Calculated properties

## BaLa2Nb2O9 (space group I4/mmm), +1% uniaxial strain along [100]
r²SCAN results
theoretical bandgap: 1.9 eV

## C₅H₁₀F₆N₂O₄Se₂ (space group P2₁/c)
DD-RSH-CAM results
theoretical bandgap: 8.6 eV

## PdCo₇Ge₄ (space group P-3m1)
HSE06 results
theoretical bandgap: 0.0 eV

## In₂SSe₂ (space group Immm)
HSE06 results
theoretical bandgap: 0.6 eV

## hafnium dioxide (space group Pa-3)
GW (G0W0@PBEsol) results
theoretical bandgap: 5.5 eV
experiment: HfO2 (phase not stated): band gap = 5.6 eV (approximate, gate dielectric)

## Ca₃SiO (space group Imma), uniaxial [100] strain of +1%
evGW@r2SCAN results
theoretical bandgap: 0.9 eV
experiment: unstrained Ca3SiO (Imma): band gap = 0.87 eV (powder, diffuse reflectance)

## Ge₆SnTe₈ (space group R-3)
HSE06 results
theoretical bandgap: 0.2 eV

## ordered In₀.₄Al₀.₆As₀.₂Sb₀.₈ (space group R3m)
HSE06 results
theoretical bandgap: 0.6 eV

## Mn₂Fe₃Co₂ (space group Cm), shear strain of +1.8% between the [010] and [001] directions
HSE06 results
theoretical bandgap: 0.0 eV

## ordered In₀.₂₅Ga₀.₂₅Al₀.₅N (space group P3m1)
LDA results
theoretical bandgap: 1.2 eV

## C₃H₁₂AlN (space group R3m)
CAM-B3LYP results
theoretical bandgap: 9.9 eV

## CaSb2RuO6 (space group R3), -1.5% uniaxial strain along [0001]
r²SCAN results
theoretical bandgap: 0.0 eV

## Ru₄Ni₅Pt (space group Amm2)
HSE06 results
theoretical bandgap: 0.0 eV

## zinc metastannate (space group R32)
HSE06 results
theoretical bandgap: 3.1 eV
experiment: ZnSnO3 (phase not stated): band gap = 3.5 eV (1e+20 carriers per cm³)

## TiRhCoGa (space group I-4m2)
HISS results
theoretical bandgap: 0.0 eV

## Ta3WAl12 (space group Immm)
r²SCAN results
theoretical bandgap: 0.0 eV

## La₂FePdGe₄ (space group Amm2), without spin polarization
GGA-PBEsol results
theoretical bandgap: 0.0 eV

## CsRbLi2Cd2Te4 (space group C222)
HSE06 results
theoretical bandgap: 2.3 eV

## RhSn2 (space group I4/mcm), +2% biaxial strain in the (001) plane
HSE06 results
theoretical bandgap: 0.0 eV
experiment: unstrained RhSn2 (C16, I4/mcm): band gap = 0 eV (a metal, no gap)

## ordered Hf₀.₂₅Zr₀.₂₅Ti₁.₅Mn (space group I4/mmm), at 5 gigapascals
HSE06 results
theoretical bandgap: 0.0 eV

## Ga2B2As3Sb (space group P3m1), +2% biaxial strain in the (10-10) plane
HSE06 results
theoretical bandgap: 0.0 eV

## Si9C7 (space group P3m1), at 4 GPa
HSE06 results
theoretical bandgap: 0.0 eV

## La₂Ti₂SiO₉ (space group C2/m)
GGA-PBEsol results
theoretical bandgap: 2.7 eV

## MnFeGa (space group Pnma)
PBEsol+DMFT results
theoretical bandgap: 0.0 eV